monoclinic WMoAl2 (space group Pm), at the lattice parameters of WMoNi2 by DFT-PBEsol -> calculated electronic band gap 0.00 eV
orthorhombic Cd2ZnSe3 (space group Imm2) by DFT-r2SCAN -> calculated electronic band gap 1.19 eV [measured: Cd2ZnSe3 (alloy, P63mc): band gap = 1.99 eV (295 K, photoluminescence)]
cubic calcium magnesium silicide (space group F-43m) by DFT-HSE06 -> calculated electronic band gap 1.10 eV [measured: CaMgSi (Pnma): band gap = 0.26 eV (photoemission)]
trigonal MgZnO2 (space group P-3m1) by DFT-PBEsol -> calculated electronic band gap 1.87 eV [measured: Mg0.5Zn0.5O (alloy): band gap = 4.5 eV (film)]